RPBE gives hcp lithium a cell volume per atom of 20.6 A^3/atom. As measured, Li (P63/mmc) has a volume of 21.34 Å³/atom (78 K, diffraction).

DFT-PBEsol predicts that 10H-silicon carbide (P3m1, trigonal) (under biaxial strain of +3.6% in the (0001) plane) has a lowest zone-centre optic mode frequency (negative when imaginary) of 89.52 cm⁻¹ and an average ε∞ of 7.394. Experiment gives unstrained SiC (3C, F-43m) an electronic permittivity of 6.52 (index squared extrapolated to zero photon energy, refractive index extrapolation).

PET-OMat-S (machine-learned potential) gives Ba₂HfZrO₆ (P4/mmm, tetragonal) (+1.5% uniaxial strain parallel to [100]) an E_strain of 2.435 meV/atom and an applied uniaxial stress (σ > 0 for tension) of 3.434 GPa.

DFT-PBEsol predicts that SrBi (Cmcm, orthorhombic) (at 6 gigapascals) has a theoretical bandgap of 0.00 eV.